Computed values

SrPbAsI (Pmm2, #25)
functional: PBE+D3(BJ)
volume: 45.3 Å³ per atom

Cd₂PCl, nanosheet, +2.4% uniaxial strain in its plane, at right angles to a shortest lattice vector
functional: PBE+D3
remark: doubtful: the gap is so narrow that the bands may be crossed or inverted
theoretical smallest direct gap: 0.047 eV

Ga₂Al₃Sb₅ (C2, #5)
functional: DFT-LDA
volume: 28.1 Å³ per atom

MgAl (R-3m, #166)
functional: WC
formation energy: 0.03 eV per atom

Ga₃AlN₄ (Pm, #6)
functional: HSE06@PBE
theoretical band gap: 3.74 eV
expt.: Ga3AlN4 (alloy, P63mc): band gap 3.95 eV (film, 106 nm, 300 K, spectroscopic ellipsometry)

CaCoSb (Pmc2₁, #26)
functional: DFT (PBE)
volume: 20.7 Å³ per atom

3R-tungsten disulfide, -0.75% biaxial strain in the (0001) plane
functional: GFN1-xTB (tight binding)
volume: 16.7 Å³ per atom
expt.: unstrained WS2 (R3m): volume 17.74 Å³/atom (diffraction)

Li₄FeAl₃O₈ (R-3m, #166)
functional: r2SCAN meta-GGA
magnetic moment: 0.31 μB per atom

Mn₃AlC (Pm-3m, #221), at 2.5 GPa
functional: RPBE
volume: 11.1 Å³ per atom

Cs2BrI (P4/mmm)
functional: DFT (PBE)
static dielectric constant: 9.8

CdCl2-type nickel chloride, at 3 GPa
functional: DFT (PBEsol)
largest spin moment on one atom: 1.440 μB
expt.: NiCl2 (CdCl2 type, R-3m) at ambient pressure: ordered moment 2.11 μB (for Ni)

Ti₂CN (R-3m, #166), -3% biaxial strain in the (0001) plane
functional: DFT (PBE)
lattice constant a: 2.944 Å
lattice constant c: 30.28 Å
density: 5.337 g/cm³
mean distance to the nearest neighbour: 2.104 Å
shortest distance from N to its first shell of neighbours: 2.102 Å
longest distance from N to its first shell of neighbours: 2.135 Å

cesium sodium yttrium chloride (P4/mmm, #123), P4/mmm order with 33% unlike pairs
functional: HSEsol
remark: doubtful: it includes the strain energy of another functional's geometry
energy relative to the Fm-3m order: 72.17 meV/atom

Fe₃CoSb₈O₁₆ (C222, #21)
functional: PBE+U
volume: 16.5 Å³ per atom

ZnSnBr₆, nanosheet, +4% biaxial strain in its plane
functional: RPBE+D3
energy relative to the unstrained cell: 13.77 meV/atom
mean in-plane stress, positive in tension: 1.097 N/m

Sc₂CuS₃Se (P-6m2, #187), +1.5% uniaxial strain along [11-20]
functional: PBE+D3(BJ)
lattice constant a: 3.741 Å
lattice constant c: 11.99 Å
density: 3.715 g/cm³
mean distance to the nearest neighbour: 2.431 Å
shortest distance from S to its first shell of neighbours: 2.172 Å
longest distance from S to its first shell of neighbours: 2.474 Å

AgPd₂AuGe₂ (P3m1, #156), on the lattice of AgPd2AuSn2
functional: DFT (PBEsol)
mean distance to the nearest neighbour: 2.689 Å
mean distance from the Ge site to its 14 nearest neighbours: 3.035 Å

Pb5C3Ge2 (P3m1), at 1.5 GPa
functional: DFT-LDA
theoretical band gap: 0.00 eV

Ga₂AlAs₃ (Imm2, #44), +1.6% biaxial strain in the (001) plane
functional: HSE06@PBE
theoretical smallest direct gap: 1.362 eV

GeMoN₂F₄ (Amm2, #38)
functional: mBJ
remark: doubtful
electron effective mass: 3.97 electron masses

KBiTi₂O₆ (Fm-3m, #225)
functional: MACE-MPA-0 (machine-learned potential)
volume: 12.0 Å³ per atom

cubic cesium lead chloride
functional: SCAN
shear modulus (Hill average): 11.10 GPa
Young's modulus (Hill average): 29.30 GPa
elastic constant C11: 63.45 GPa
elastic constant C12: 8.81 GPa
elastic constant C44: 5.45 GPa
expt.: shear modulus 5.67 GPa (cubic perovskite, single crystal, 323 K, isotropic Hill average from single-crystal elastic constants, ultrasonic pulse), C44 5.04 GPa (by ultrasound)

In₆AlP₇ (I-4m2, #119)
functional: DFT (PBE)
theoretical band gap: 1.03 eV

K₂BrI (P4/mmm, #123)
functional: PET-MAD-S 1.6+D3(BJ) (machine-learned potential)
bulk modulus: 15 GPa